Crystal & Symmetry & Case & experimental value & Method & Result \\
\hline
CaSc2O4 & Fd-3m & - & CaSc2O4 (Pnma): volume 12.20 Å³/atom (diffraction) & r²SCAN+D3(BJ) & volume per atom 13.2 Å^3/atom \\
In$_{3}$GaAl$_{2}$P$_{2}$As$_{4}$ & P1, no. 1 & - & - & DFT (PBEsol) & hole eff. mass (directional harmonic avg.) 0.141 m_0; Voigt–Reuss–Hill shear modulus 35.00 GPa; E$_{Hill}$ 89.45 GPa; Γ-point frequency of the computational cell's topmost phonon branch 418.1 cm-1; enthalpy of mixing ΔH$_{mix}$ from the Cm end members Ga$_{2}$AlPAs$_{2}$ and In$_{2}$AlPAs$_{2}$ 3.773 meV atom⁻¹; polycrystalline Poisson's ratio ν (Hill average) 0.278 \\
SrAuAs & Cmcm & - & - & DFT (PBEsol) & volume per atom 25.2 Å^3/atom \\
Y2PdNiAl4 & Amm2 & - & - & PET-OMat-S (machine-learned potential) & Voigt–Reuss–Hill shear modulus 46.54 GPa; E$_{Hill}$ 118.9 GPa; polycrystalline Poisson's ratio ν (Hill average) 0.277; longitudinal sound velocity v$_{l}$ (polycrystalline) 5.469 km s⁻¹; polycrystalline transverse sound velocity 3.038 km s⁻¹; Debye temperature from elastic wave velocities 380.5 K \\
YIrP & P$\bar{6}$2m, no. 189 & - & - & DFT (PBEsol) & lowest zone-center optical phonon frequency (negative if imaginary) 57.58 cm-1; e-ph resistivity at 300 K (I ∥ ab) 367.7 micro-ohm cm; λ$_{ep}$ 0.786; electron mean free path at 300 K 2.343 nm \\
Ta$_{2}$Ti$_{4}$CN$_{2}$ & C2, no. 5 & - & - & r2SCAN meta-GGA & density of states within about 0.2 eV of the Fermi energy 0.638 states/eV per atom \\
FeAuF$_{6}$ & R$\bar{3}$, no. 148 & +0.8% equibiaxial strain in (10$\bar{1}$0) & - & HSE06 hybrid DFT & unit-cell parameter c 14.02 Å; mass density 5.153 g/cm^3; mean NN distance 1.945 Å; smallest first-neighbour distance of iron 1.923 Å; distance from iron to the furthest atom in its first coordination sphere 1.924 Å; strain component in the direction normal to (10$\bar{1}$0) -0.294 % \\
FePt & Pmma, no. 51 & - & - & PBEsol+DMFT & maximum long-time d-shell magnetic moment in the paramagnetic phase 2.593 Bohr magnetons; largest instantaneous d-shell moment m$_{inst}$ 2.833 Bohr magnetons \\